First-principles data

When β-gallium mononitride ((001)-plane biaxial strain: +1.2%) is calculated with PBE+D3(BJ)-ATM, the mean atomic volume is 11.7 Å³/atom. When unstrained GaN (P63mc) is measured, the volume is 11.52 Å³/atom (diffraction).
We ran GGA-PBEsol on Ti3VO8 (C222) (-2% uniaxial strain along [100]) and found that its a-axis lattice constant is 5.224 Å, its b-axis lattice constant is 9.554 Å, its unit-cell parameter c is 5.378 Å, its density is 3.990 g/cm³, its mean nearest-neighbour (NN) spacing is 1.912 Å and its shortest V–neighbor distance in the first coordination shell is 1.895 Å.
When CsMgBi (P4/nmm) is calculated with GGA-PBEsol, the calculated VBM–CBM gap is 0.55 eV.
When TiSi2O6 (C222) (pressure: 12 GPa) is calculated with GGA-PBE (remark: doubtful), the a-axis lattice constant is 5.026 Å, the b-axis lattice constant is 8.941 Å, the unit-cell parameter c is 5.812 Å and the mean bond length between the Ti site and its 4 nearest neighbours is 1.778 Å.
When CuScO2 (R-3m) (on the lattice of CuInO2) is calculated with optB88-vdW, the lowest zone-center optical phonon frequency (negative if imaginary) is 124.5 cm-1.
We ran GGA-PBEsol on ordered Mg0.5Zn0.5O (C2/c) and found that its total-energy difference E − E(ordered C2/m) is -0.053 meV per atom.
We ran PET-OMAD-S (machine-learned potential) on Sr2ScVO6 (P4/mmm) and found that its lowest zone-center optical phonon frequency (negative if imaginary) is -350.9 cm-1.
We ran r²SCAN on an atomically thin sheet of SnO (tin(II) oxide) (uniaxial strain ε_xx = +0.5%, x ∥ shortest lattice vector) and found that its ionisation energy is 5.78 eV.